Simulation summary

Crystal, Space group, System, Theory, Remark, Volume [Å³/atom], measured
wurtzite ZnSe, "P6_3mc, #186", -0.75% biaxial strain in the (0001) plane, PBE, -, 24.0, unstrained ZnSe (P63mc): volume 22.39 Å³/atom (diffraction)
Ga2 S1 Te1, "Fmmm, #69", at 4.5 GPa, PET-OMAD-S (machine-learned potential), -, 21.1, -
Co1 O6 Pb2 W1, "C2/m, #12", -, PBE+U, -, 13.3, -
Cu2 Ti1 Zr1, "P4mm, #99", +1% biaxial strain in the (001) plane, MACE-MPA-0 (machine-learned potential), -, 16.1, -
Cd2 Mg1 S4 Zn1, "P3m1, #156", P3m1 order with 20% unlike pairs, MACE-MPA-0 (machine-learned potential), -, 24.0, -
Ag1 Li1 O1, "P4/mmm, #123", at 2.5 GPa, PBEsol, -, 11.4, -
In4Ga2Sb3As3, P-4m2, +3% uniaxial strain along [110], PET-OMAD-S (machine-learned potential), -, 29.6, -
Hf2 S1 Se5 Zr1, "P3m1, #156", -0.8% biaxial strain in the (0001) plane, MACE-MPA-0+D3(BJ) (machine-learned potential), -, 23.5, -
BaPd2P2, P4/mmm, -, r2SCAN, -, 21.1, -
Ba1 F1 Li1 Te1, "P4/nmm, #129", -1.6% biaxial strain in the (110) plane, r2SCAN, -, 24.3, -
GaAlP2, R3m, -, GFN1-xTB (tight binding), -, 21.9, -
B2 NiAl, Pm-3m, -1.5% biaxial strain in the (111) plane, LDA, -, 11.0, unstrained NiAl (Pm-3m): volume 11.96 Å³/atom (diffraction)
A-type Pr2O3, -, -1% biaxial strain in the (10-10) plane, PBE, -, 15.2, unstrained Pr2O3 (P321): volume 15.40 Å³/atom (diffraction)
Mn1 O6 Sr2 Ti1, "P4/mmm, #123", +1.2% uniaxial strain along [110], PBEsol, not the ground state, 11.4, -
CdHgS2, P3m1, -, PBE, -, 26.5, -
Ca2Ni12As4P3, P-6, -, PBE, -, 13.3, -
Sc2InGaO6, R3, -2.25% uniaxial strain along [11-20], PBE, -, 11.7, -
cubic LaAlO3, -, -, LDA, -, 10.5, volume 11.11 Å³/atom (diffraction)
O1 Rb1 Se1 Y1, "Pmm2, #25", -, PBEsol, -, 29.5, -
Nb3 O8 Ta1, "C222, #21", -, PET-OMat-S (machine-learned potential), -, 12.5, -
Co1 Cu1 Ge2, "Pmn2_1, #31", -0.5% biaxial strain in the (100) plane, PBEsol, -, 13.4, -
Al1 Sb1, "F-43m, #216", -, PBE+D3(BJ), -, 29.0, volume 28.86 Å³/atom (diffraction)
Fe2 Mn1 Ni9, "P4/mmm, #123", +0.5% biaxial strain in the (001) plane, MACE-MPA-0 (machine-learned potential), -, 11.3, -
Mn1 Os1 Ti2, "Fm-3m, #225", at 1.5 GPa, SCAN, -, 13.7, -